Q: What does PBEsol give for MnFePtCo (Pmmm)?
A: The net moment is 0.00 μB/atom.

Q: What does rVV10 give for MnZnCl2Br2 (C2/m)?
A: The net moment is 0.83 μB/atom.

Task: estimate the HSE06@PBE result for SnSiO4 (Cc).
Answer: calculated band gap 4.87 eV

Task: estimate the vdW-DF-cx result for Na2PNO6 (Pm) (remark: doubtful).
Answer: hole mass (harmonic mean over directions) 7.569 m_e

Task: estimate the WC result for trizinc diantimonide (Zn3Sb2) (Pn-3m) (at 3 GPa) (remark: doubtful).
Answer: density of states within about 0.2 eV of the Fermi level 0.272 states/eV per atom

Task: estimate the r2SCAN result for Mg2Co3Cu3C2 (P-4m2) (remark: doubtful: a missing or small moment may come from starting with too little spin, or none).
Answer: volume 11.2 Å³/atom

Task: estimate the LDA (VWN) result for MgCdZnO3 (P3m1) (-3% biaxial strain in the (0001) plane).
Answer: mean electron mass 0.21 m_e

Q: What does PBE give for a two-dimensional (2D) nanosheet of Hf4ZrS10 (+3% uniaxial strain in its plane, at right angles to a shortest lattice vector)?
A: The calculated smallest direct gap is 1.173 eV.

Q: What does PBE give for wurtzite SiGe?
A: The bulk modulus is 74 GPa.

Q: What does LAK give for Li5TaS5 (C2/m)?
A: The energy of formation is -1.37 eV/atom.

Q: What does LDA give for KCuNbN2 (P-4m2) (+1.6% biaxial strain in the (100) plane)?
A: The density of states within about 0.2 eV of the Fermi level is 0.509 states/eV per atom.

Q: What does PBEsol give for TaVO5 (I4mm) (remark: doubtful: the gap is so narrow that the bands may be crossed or inverted)?
A: The calculated band gap is 0.13 eV.

Q: What does PBEsol give for Be2Zn3S4Se (R3m)?
A: The mean electron mass is 0.22 m_e.

Task: estimate the MACE-MPA-0 (machine-learned potential) result for ZrTi4N5 (R-3m) (+1.6% biaxial strain in the (0001) plane).
Answer: volume 10.3 Å³/atom

Task: estimate the mBJ result for YSc2In2N5 (R3m) (+2.4% biaxial strain in the (0001) plane).
Answer: calculated band gap 1.74 eV

Q: What does PBEsol give for Hg2PF (R3m) (at 1.5 GPa)?
A: The lattice constant a is 4.206 Å, the lattice constant c is 17.38 Å, the density is 8.443 g/cm³, the mean distance to the nearest neighbour is 2.444 Å, the shortest distance from P to its first shell of neighbours is 2.431 Å and the longest distance from P to its first shell of neighbours is 2.440 Å.

Q: What does PET-OMat-S (machine-learned potential) give for Fe2WMoO8 (P2) (-1.6% biaxial strain in the (010) plane)?
A: The volume is 11.5 Å³/atom.

Task: estimate the r2SCAN result for Si5Ge2Sn3 (R3m) (remark: doubtful: it includes the strain energy of another functional's geometry).
Answer: energy of formation 0.16 eV/atom

Task: estimate the PBEsol result for LiAgTa2O6 (R3) (-1.5% biaxial strain in the (0001) plane, other dimensions held).
Answer: mean electron mass 0.90 m_e

Q: What does r2SCAN give for Pb2Cd3ZnSe6 (P4/mmm) (at 1 GPa)?
A: The volume is 24.2 Å³/atom.

Q: What does PBE give for a two-dimensional (2D) nanosheet of niobium(IV) oxide (NbO2) (+1.6% uniaxial strain along a shortest lattice vector, other dimensions held)?
A: The calculated band gap is 0.00 eV.

Q: What does PBEsol give for Cr2FeCoO6 (R3) (+1% biaxial strain in the (11-20) plane)?
A: The net moment is 1.07 μB/atom.

Q: What does rSCAN give for SiPd (I-4m2)?
A: The calculated band gap is 0.00 eV.
Measurements on SiPd (B31, Pnma) find a band gap of 0 eV (a metal, no gap).

Task: estimate the PBE result for Ge2SiN4 (P21/m) (+3% uniaxial strain along [001]).
Answer: mean electron mass 0.32 m_e

Task: estimate the PBE result for α-NaS (P-62m).
Answer: volume 22.9 Å³/atom
When NaS (R-3m) is measured, the volume is 26.23 Å³/atom (diffraction).

Q: What does PBEsol give for ZrHfO4 (P2_1/m) (remark: doubtful)?
A: The hole mass (harmonic mean over directions) is 1.443 m_e.

Task: estimate the vdW-DF result for GeSnSSe (Amm2) (at 6 GPa).
Answer: calculated smallest direct gap 0.650 eV

Q: What does PBE+D3 give for Ag2SeP (R-3m)?
A: The density of states within about 0.2 eV of the Fermi level is 0.496 states/eV per atom and the mean Fermi velocity is 7.221 10⁵ m/s.

Q: What does PET-OMat-S (machine-learned potential) give for Ti2Pt2SiGe (P-4m2) (-1.6% biaxial strain in the (001) plane)?
A: The energy relative to the unstrained cell is 5.394 meV/atom and the mean in-plane stress, positive in tension is -3.121 GPa.

Q: What does SevenNet-l3i5 (machine-learned potential) give for MoFe (R-3m) (remark: not the ground state)?
A: The volume is 13.7 Å³/atom.

Q: What does r2SCAN give for InGaS3 (R3c)?
A: The calculated band gap is 0.83 eV.
Measurements on InGaS3 (P61) find a band gap of 2.73 eV (imaging spectroscopic ellipsometry).

Q: What does PBE give for CdPbO3 (Pm-3m) (remark: doubtful)?
A: The density of states within about 0.2 eV of the Fermi level is 0.116 states/eV per atom.